With LDA, we obtain for GeBi2Sb2S7 in P3m1, no. 156 a theoretical energy band gap of 0.36 eV. Calculations on VCrO3 in R3c, no. 161 (+1% (0001) biaxial strain) with r²SCAN yield a theoretical energy band gap of 0.00 eV. Calculations on stannic oxide (SnO2) in P4_2/nmc, no. 137 with HSE yield a theoretical energy band gap of 2.38 eV. In experiments on SnO2 (P42/mnm), the band gap is 3.6 eV (bulk). Calculations on RuNbN2 in P4/mmm (at 12 GPa) with GGA-PBEsol yield a theoretical energy band gap of 0.00 eV. With rev-vdW-DF2, we obtain for Zn3GeO4 in R3m, no. 160 a theoretical energy band gap of 0.24 eV. Calculations on chalcopyrite cadmium germanium arsenide with rev-vdW-DF2 yield a theoretical energy band gap of 0.00 eV. Experimentally, it has a band gap of 0.53 eV (chalcopyrite, 298 K). Calculations on demicheleite-(I) (bismuth sulfide iodide) in Pnma, no. 62 with rev-vdW-DF2 yield a theoretical energy band gap of 1.68 eV. As measured, it has a band gap of 1.59 eV. With r²SCAN, we obtain for S in R-3 a theoretical energy band gap of 2.12 eV. Experimentally, S (orthorhombic, Fddd) has a band gap of 2.6 eV. Calculations on Mg3Zn5O8 in Imm2 (+1.5% biaxial strain in the (010) plane) with HSE06@PBE yield a theoretical energy band gap of 3.20 eV. With HSE, we obtain for PbGa2MgO6 in R-3, no. 148 (P = 3 GPa) a theoretical energy band gap of 3.38 eV. With PBE0@PBE, we obtain for Zn3Sb2O8 in P2_1/c, no. 14 a theoretical energy band gap of 3.51 eV. Calculations on Ti2LaKO6 in Amm2, no. 38 with HSE yield a theoretical energy band gap of 3.35 eV. With GGA-PBE, we obtain for AlGa2Sb3 in P3m1, no. 156 (remark: doubtful: the gap is so narrow that the bands may be crossed or inverted) a theoretical energy band gap of 0.05 eV. Calculations on Sn2GeSi in Pm, no. 6 ([010]–[100] shear strain: +1.2%) with GGA-PBE yield a theoretical energy band gap of 0.00 eV. With GGA-PBE, we obtain for In2Au3 in P-3m1, no. 164 (under uniaxial strain of -1% in the [11-20] direction) a theoretical energy band gap of 0.00 eV. With LDA, we obtain for ZrSnSr2S2O4 in I4/m, no. 87 a theoretical energy band gap of 2.77 eV. With GGA-PBE, we obtain for CeOTe in P3m1, no. 156 (+0.8% (11-20) biaxial strain) a theoretical energy band gap of 0.00 eV. Calculations on rubidium hydroxide (RbOH) in P2_1/m, no. 11 with GW (G₀W₀@PBE) yield a theoretical energy band gap of 5.81 eV. With rev-vdW-DF2, we obtain for Al4In2N5As in P3m1, no. 156 a theoretical energy band gap of 0.00 eV. With HSEsol, we obtain for Na2O in Pn-3m (on the lattice of Ag2O) a theoretical energy band gap of 2.03 eV. With GW (G₀W₀@PBE), we obtain for TiSiC2 in R3m, no. 160 a theoretical energy band gap of 1.74 eV. With HSE06@PBE, we obtain for BiTlCs2Br6 in Fm-3m, no. 225 (-1.6% (001) biaxial strain) a theoretical energy band gap of 2.02 eV. Calculations on Te2V2O9 in Fdd2, no. 43 (+3% (001) biaxial strain) with GGA-PBEsol yield a theoretical energy band gap of 2.09 eV. In the lab, unstrained Te2V2O9 (Fdd2) shows a band gap of 2.0 eV (single crystal, absorption edge). Calculations on Cd2SSe in P3m1, no. 156 (in the Hg2SSe lattice) with LDA yield a theoretical energy band gap of 0.45 eV.